{"compound": "Li3AgH4S4", "space_group": "P2", "method": "optB88-vdW", "hole mass (harmonic mean over directions) [m_e]": 1.025}
{"compound": "TiCu5", "space_group": "Cmmm", "method": "PBEsol", "volume [Å³/atom]": 12.2}
{"compound": "MnIr3", "space_group": "P6_3/mmc", "method": "MS2", "remark": "not the ground state", "net magnetic moment [μB/atom]": 0.52}
{"compound": "TaNbN2", "space_group": "Pmm2", "system": "(1+1) SL", "method": "PBEsol", "density of states within about 0.4 eV of the Fermi level [states/eV per atom]": 0.141}
{"compound": "Be8CoIrAl2", "space_group": "P-4m2", "system": "(1+1) SL", "method": "r2SCAN", "onset of strong absorption (10 per μm) [eV]": 1.122, "reflectance at 589 nm [%]": 48.26, "refractive index at 589 nm": 4.548, "extinction coefficient at 589 nm": 2.092, "refractive index at 193 nm": 1.938, "extinction coefficient at 193 nm": 2.740}
{"compound": "β-cobalt metal", "measured": "magnetic anisotropy constant = -0.12 MJ/m³ (fcc, bulk, cubic fourth-order constant); Co (cubic close-packed (fcc), nanocrystalline, Fm-3m): ordered moment = 1.8 μB (film, 21.6 nm, for Co, 300 K, SQUID magnetometry)", "method": "LDA", "density of states within about 0.4 eV of the Fermi level [states/eV per atom]": 1.326, "spin polarisation near the Fermi level [%]": -35.16, "largest spin moment on one atom [μB]": 1.547, "magnetocrystalline anisotropy (positive for an easy axis) [meV/atom]": 0.000, "magnetocrystalline anisotropy per volume (positive for an easy axis) [MJ/m³]": 0.000, "orbital moment of the most magnetic element [μB]": 0.075}
{"compound": "SrNiAu2", "space_group": "R3m", "method": "r2SCAN", "volume [Å³/atom]": 22.4}
{"compound": "orthorhombic chromium monoboride", "method": "BEEF-vdW", "density of states within about 0.4 eV of the Fermi level [states/eV per atom]": 0.698}
{"compound": "NbS2H", "system": "two-dimensional structure, 2L, θ = 180°, S atop S", "method": "TASK", "calculated band gap [eV]": 2.64}
{"compound": "Hf6FeSe2", "space_group": "P-62m", "method": "MACE-MPA-0 (machine-learned potential)", "formation energy [eV/atom]": -0.57}
{"compound": "TaNb3Co2Ni2", "space_group": "Cm", "system": "2 + 2 superlattice", "method": "HSE06", "density of states within about 0.4 eV of the Fermi level [states/eV per atom]": 0.493}
{"compound": "CsTlPdSe2", "space_group": "Imm2", "method": "PBEsol", "formation energy [eV/atom]": -0.61}
{"compound": "Fe4Ni2AlGa", "space_group": "P-4m2", "system": "(2+2) SL", "method": "PBEsol", "volume [Å³/atom]": 11.3}
{"compound": "Li2MnBr2Cl2", "space_group": "Pmm2", "system": "2 + 2 superlattice", "method": "WC", "mean electron effective mass [m_e]": 1.72}
{"compound": "MgZnO2", "space_group": "P4/nmm", "system": "(2+2) SL", "method": "PBEsol", "volume [Å³/atom]": 9.5}
{"compound": "C11b Cr2Al", "space_group": "I4/mmm", "method": "HSE06", "volume [Å³/atom]": 12.2}
{"compound": "W8CoNi", "space_group": "P4/n", "system": "(2+2) SL", "method": "PET-OMat-S (machine-learned potential)", "shear modulus (Hill average) [GPa]": 83.08, "Young's modulus (Hill average) [GPa]": 225.2, "Poisson's ratio (Hill average)": 0.355, "longitudinal speed of sound in a polycrystal [km/s]": 4.628, "transverse speed of sound in a polycrystal [km/s]": 2.192, "elastic Debye temperature [K]": 296.1}
{"compound": "CaYS2", "space_group": "P4/mmm", "method": "RPA@r2SCAN", "formation energy [eV/atom]": -2.37}
{"compound": "HfV2As", "space_group": "Cmcm", "method": "PBEsol+DMFT", "largest lasting moment of a d shell in the paramagnet [μB]": 0.210, "largest instantaneous moment of a d shell [μB]": 1.901, "mass enhancement of the quasiparticles": 1.289}
{"compound": "BaMg2CuIn", "space_group": "I4mm", "method": "r2SCAN", "density of states within about 0.4 eV of the Fermi level [states/eV per atom]": 0.710}
{"compound": "NbSiC2", "space_group": "Pmc2_1", "method": "PBEsol+DMFT", "largest lasting moment of a d shell in the paramagnet [μB]": 0.076, "largest instantaneous moment of a d shell [μB]": 1.651, "mass enhancement of the quasiparticles": 1.071}
{"compound": "HfRu2Cu", "space_group": "P4/mmm", "method": "r2SCAN+rVV10", "density of states within about 0.4 eV of the Fermi level [states/eV per atom]": 0.989}
{"compound": "HfTiS4", "space_group": "P-3m1", "system": "(2+2) SL", "method": "r2SCAN+D3(BJ)", "density [g/cm³]": 4.729, "mean distance to the nearest neighbour [Å]": 2.482, "lattice constant a [Å]": 3.528, "lattice constant c [Å]": 23.10, "mean distance from Hf to its 6 nearest neighbours [Å]": 2.518, "mean distance from Ti to its 6 nearest neighbours [Å]": 2.446}
{"compound": "Co2HfSiGe", "space_group": "P4/mmm", "system": "(2+2) SL", "method": "r2SCAN", "volume [Å³/atom]": 13.6}
{"compound": "Zn2InGaP2O2", "space_group": "Pm", "system": "(1+1) SL", "method": "BEEF-vdW", "remark": "doubtful: it includes the strain energy of another functional's geometry", "formation energy [eV/atom]": -0.73}
{"compound": "V3Ni", "space_group": "Pm-3n", "method": "PBEsol", "formation energy [eV/atom]": -0.17}
{"compound": "B2 PtAl", "space_group": "Pm-3m", "measured": "PtAl (P213): band gap = 0 eV (a metal, no gap)", "method": "v2-sregTM", "calculated band gap [eV]": 0.00}
{"compound": "GaAlSeS", "system": "two-dimensional structure, 2L, θ = 180°, Se atop Se", "method": "PET-MAD-S 1.6+D3(BJ) (machine-learned potential)", "binding energy of the two layers [J/m²]": 0.304}
{"compound": "Sr2Pt6BC", "space_group": "P4mm", "system": "(1+1) SL", "method": "HSE06", "formation energy [eV/atom]": -0.49}
{"compound": "CaIrPtGe2", "space_group": "P4/nmm", "method": "SevenNet-0 (machine-learned potential)", "elastic constant C44 [GPa]": 17.08, "highest zone-centre vibration of the computed cell [cm⁻¹]": 237.2, "Poisson's ratio (Hill average)": 0.424, "longitudinal speed of sound in a polycrystal [km/s]": 3.738, "transverse speed of sound in a polycrystal [km/s]": 1.361, "elastic Debye temperature [K]": 173.1}
{"compound": "Nb10CuAg", "space_group": "Cmmm", "system": "(1+1) SL", "method": "PET-MAD-S 1.6 (machine-learned potential)", "formation energy [eV/atom]": 0.11}
{"compound": "KNaCd2Sb2", "space_group": "P-3m1", "method": "PET-OMAD-S (machine-learned potential)", "bulk modulus [GPa]": 23}